double perovskite Sr2FeMoO6 (I4/m): calculated and measured properties

### Lattice constant a
| source | value | notes |
|---|---|---|
| measured | 5.57 Å | tetragonal double perovskite |
| measured | 5.58 Å | double perovskite |
| measured | 5.56 Å | tetragonal double perovskite, ceramic, 298 K, slightly oxygen-deficient, 88% Fe/Mo ordering, X-ray diffraction |
| DFT (r2SCAN) | 5.558 Å | calculated |

### Lattice constant c
| source | value | notes |
|---|---|---|
| measured | 7.91 Å | tetragonal |
| DFT (r2SCAN) | 7.933 Å | calculated |

### Density
| source | value | notes |
|---|---|---|
| measured | 5714 kg/m³, or 5.714 g/cm³ | tetragonal double perovskite |
| DFT (PBE) | 5.59 g/cm³ | calculated |
| DFT (r2SCAN) | 5.73 g/cm³ | calculated |
| r2SCAN+U | 5.71 g/cm³ | calculated |

### Band gap
| source | value | notes |
|---|---|---|
| measured | 0 eV | tetragonal double perovskite, metallic, no gap |
| PBEsol+DMFT | 0.00 eV | calculated |
| DFT-LDA | 0.00 eV | calculated |
| r2SCAN+U | 0.00 eV | calculated |
| DFT (PBE) | 0.00 eV | calculated |
| WC | 0.00 eV | calculated |
| DFT (PBEsol) | 0.00 eV | calculated |
| DFT (r2SCAN) | 0.00 eV | calculated |
| mBEEF | 0.00 eV | calculated |
| PBEsol+SOC | 0.00 eV | calculated |
| hybrid DFT (HSE06) | 0.00 eV | calculated |

### Net moment
| source | value | notes |
|---|---|---|
| measured | 0.35 μB | saturation moment per atom, double perovskite, bulk, reduced by Fe/Mo anti-site disorder |
| measured | 0.34 μB | saturation moment per atom, tetragonal double perovskite, ceramic, SQUID magnetometry |
| measured | 0.38 μB | saturation moment per atom, B-site ordered tetragonal double perovskite, ceramic, 5 K, SQUID magnetometry |
| DFT (PBEsol) | 0.4 μB/atom | calculated |
| DFT-LDA | 0.4 μB/atom | calculated |
| hybrid DFT (HSE06) | 0.4 μB/atom | calculated |
| PBEsol+SOC | 0.4 μB/atom | calculated |
| DFT (PBE) | 0.4 μB/atom | calculated |
| r2SCAN+U | 0.4 μB/atom | calculated |
| mBEEF | 0.4 μB/atom | calculated |
| WC | 0.4 μB/atom | calculated |
| DFT (r2SCAN) | 0.4 μB/atom | calculated |